compound	space group	system	measured	theory	remark	result
ScCrV2O8	C2/m, no. 12	-	-	PBE+U	-	unit-cell parameter a 8.517 Å; b 5.706 Å; length of lattice vector c 6.381 Å; ∠(a, c) of the conventional cell 90.30 deg
cubic SrHfO3	Pm-3m, no. 221	+1.6% uniaxial strain along [110]	-	optB88-vdW	-	energy relative to the unstrained structure 2.640 meV per atom; uniaxial stress (tension positive) 3.807 GPa
SnGeSb2Te5	Cm, no. 8	+1% biaxial strain in the (010) plane	unstrained SnGeSb2Te5 (trigonal, P-3m1): density = 6.46 g/cm³ (X-ray density)	DFT (PBEsol)	-	unit-cell parameter a 13.61 Å; b 6.099 Å; length of lattice vector c 9.584 Å; mass per unit volume 6.249 g/cm^3; mean nearest-neighbour (NN) spacing 2.900 Å; shortest Te–neighbor distance in the first coordination shell 2.832 Å
Bi8Te9	R-3m, no. 166	+1.5% biaxial strain in the (0001) plane	-	GFN1-xTB (tight binding)	-	energy relative to the unstrained structure 2.050 meV per atom; avg. in-plane stress (+ = tension) 0.709 GPa
Bi2Te	P4/nmm, no. 129	on the lattice of Sb2Te	-	r2SCAN+D3(BJ)	-	electronic density of states near the Fermi level (within about 0.2 eV) 0.538 states/eV per atom
cubic As2O3	-	-	density = 3.865 g/cm³ (cubic), a = 11.07 Å (cubic)	r2SCAN+D3(BJ)	-	mass per unit volume 4.048 g/cm^3; mean nearest-neighbour (NN) spacing 1.805 Å; unit-cell parameter a 10.91 Å; mean distance between the arsenic site and the 3 closest atoms 1.805 Å
wurtzite LiI	-	+2.4% biaxial strain in the (0001) plane	unstrained LiI (Fm-3m): electronic permittivity = 3.8, refractive index = 1.96 (at 470 nm, Eu-activated)	DFT (PBE)	-	frequency of the lowest Γ-point optical mode (negative values denote imaginary frequencies) 35.36 cm^-1; relative permittivity ε_r (electronic contribution, averaged over directions) 3.117; polarization-averaged long-wavelength refractive index 1.766; birefringence n_∥ − n_⊥ relative to the optic axis 0.017
Zn4InScO7	P6_3/mmc, no. 194	-	-	DFT (r2SCAN)	-	conduction-band effective mass 0.25 mₑ
FeNiB	Ima2	+1.2% biaxial strain in the (001) plane	-	DFT (PBE)	-	cell volume per atom 9.1 Å³/atom
Pd2Se3S	P21	-	-	DFT (r2SCAN)	doubtful: it includes the strain energy of another functional's geometry	ΔE_f -0.31 eV atom⁻¹
Fe5Co3Ni2	P4/mmm, no. 123	-	-	DFT-LDA	-	electronic density of states near the Fermi level (within about 0.2 eV) 1.127 states/eV per atom; spin polarisation in the vicinity of the Fermi level -63.64 %; largest atomic spin magnetic moment 2.635 μ_B
NbVP2	Imm2, no. 44	-	-	SCAN	-	theoretical E_gap 0.00 eV
ordered InP0.5Sb0.5	R-3m, no. 166	-	-	PET-OMat-S (machine-learned potential)	-	compression modulus 50 GPa
HfGeO4	Cmmm	-	HfGeO4 (I41/a): volume = 10.34 Å³/atom (diffraction)	MACE-MPA-0 (machine-learned potential)	-	cell volume per atom 11.2 Å³/atom
spinel ZnMn2O4	-	+2.4% uniaxial strain along [001]	-	DFT (PBE)	not the ground state	net spin moment 1.14 μ_B/atom
TiNbCu4	Amm2	-	-	DFT (r2SCAN)	-	maximum distance from Cu to its first-shell neighbors 2.902 Å
YAlGa2N4	R3m, no. 160	-	-	optB88-vdW	doubtful: it includes the strain energy of another functional's geometry	ΔE_f -0.80 eV atom⁻¹
ordered HgS0.5Se0.25Te0.25	P3m1, no. 156	P3m1 order with 20% unlike pairs	-	MACE-MPA-0 (machine-learned potential)	-	cell volume per atom 30.5 Å³/atom
SnSi2CGe2	Cm, no. 8	+2.25% shear strain between [001] and [010]	-	DFT-LDA	-	electronic density of states near the Fermi level (within about 0.2 eV) 0.160 states/eV per atom; energy relative to the unstrained structure 2.195 meV per atom; shear stress 1.704 GPa
W3GeSi5	Fmm2	-3% uniaxial strain along [001], other dimensions held	-	DFT (r2SCAN)	doubtful	electronic density of states near the Fermi level (within about 0.2 eV) 0.070 states/eV per atom; energy relative to the unstrained structure 23.41 meV per atom
ordered HgSe0.5Te0.5	R3m, no. 160	-	-	DFT (PBEsol)	-	cell volume per atom 31.8 Å³/atom
colquiriite LiCaAlF6	-	-	volume = 11.63 Å³/atom (diffraction)	SevenNet-0 (machine-learned potential)	-	cell volume per atom 12.1 Å³/atom
ZrBr4	P2/c, no. 13	-1.5% biaxial strain in the (001) plane	-	DFT-LDA	-	cell volume per atom 28.5 Å³/atom
ordered GaP0.25Sb0.5As0.25	Pm, no. 6	-	-	DFT (PBEsol)	-	Debye temperature Θ_D from the average sound velocity 303.3 K
ordered Sb0.5P0.5AsAl	Cm, no. 8	-	-	DFT (PBEsol)	-	theoretical E_gap 0.00 eV
SnO	-	sheet, -1% biaxial strain in its plane	-	DFT (PBE)	-	ionization potential 5.42 eV
Ti2Mo5CrN8	P3m1, no. 156	+1% biaxial strain in the (0001) plane	-	DFT (PBE)	-	cell volume per atom 9.9 Å³/atom
3C-SiC	F-43m, no. 216	+3% biaxial strain in the (111) plane	-	rSCAN	-	energy relative to the unstrained structure 33.36 meV per atom; avg. in-plane stress (+ = tension) 16.36 GPa
La2CdSnO6	P21/c	+2.4% shear strain between [100] and [010]	-	PET-MAD-S 1.6 (machine-learned potential)	-	energy relative to the unstrained structure 1.407 meV per atom; shear stress 1.310 GPa
HfSnSe2Te2	Pm, no. 6	-1.2% biaxial strain in the (100) plane	-	r2SCAN+D3(BJ)	-	maximum distance from Te to its first-shell neighbors 2.942 Å; (100) out-of-plane strain 0.818 %
Hf3ZrC2N2	Pm	+0.5% uniaxial strain along [001]	-	DFT (PBEsol)	-	cell volume per atom 11.9 Å³/atom
CdAgCu	Imma, no. 74	+1% biaxial strain in the (010) plane	-	MACE-MPA-0 (machine-learned potential)	-	cell volume per atom 17.7 Å³/atom